{"compound": "In2Ga2SSe3", "space_group": "P3m1, no. 156", "system": "-3% biaxial strain in (0001), no Poisson relaxation", "method": "PBE+D3(BJ)", "direction-averaged hole mass mh (harmonic mean) [mₑ]": 0.384, "E_strain [meV per atom]": 16.56, "⟨σ∥⟩ (tension positive) [GPa]": -3.457}
{"compound": "In2CuSn", "space_group": "P4/mmm, no. 123", "method": "r²SCAN", "density of states N(E) averaged over approximately EF ± 0.2 eV [states/eV per atom]": 0.405, "avg. Fermi velocity vF [10⁵ m/s]": 8.476}
{"compound": "LiGaSe2", "space_group": "Cm, no. 8", "measured": "LiGaSe2 (Pna21): density 4.24 g/cm³ (single crystal, calculated from X-ray cell)", "method": "PBE", "calculated density [g cm⁻³]": 4.025, "avg. NN distance rNN [Å]": 2.412}
{"compound": "LiMg2Zn", "space_group": "Fm-3m, no. 225", "method": "vdW-DF-C09", "theoretical band gap Eg [eV]": 0.00}
{"compound": "Sr2AgInO4", "space_group": "P4/mmm", "method": "PBE", "lowest q = 0 optical phonon frequency ν_opt (minus sign if imaginary) [cm⁻¹]": -85.66, "mean clamped-ion dielectric constant": 4.505, "polarization-averaged long-wavelength refractive index": 2.122}
{"compound": "LaLuO3", "space_group": "P63/mmc, no. 194", "measured": "LaLuO3 (Pnma): optical gap 5.6 eV (at an unstated temperature, on a single crystal)", "method": "r²SCAN+rVV10", "theoretical band gap Eg [eV]": 3.60}
{"compound": "CsNbF6", "space_group": "R-3", "system": "-0.5% uniaxial strain along [0001]", "method": "LDA", "theoretical band gap Eg [eV]": 5.55}
{"compound": "Ti3Pd3GeSi2", "space_group": "P-62m, no. 189", "system": "ε_biax = -2.4% in the (0001) plane", "method": "PET-OMat-S (machine-learned potential)", "E_strain [meV per atom]": 11.21, "⟨σ∥⟩ (tension positive) [GPa]": -5.313}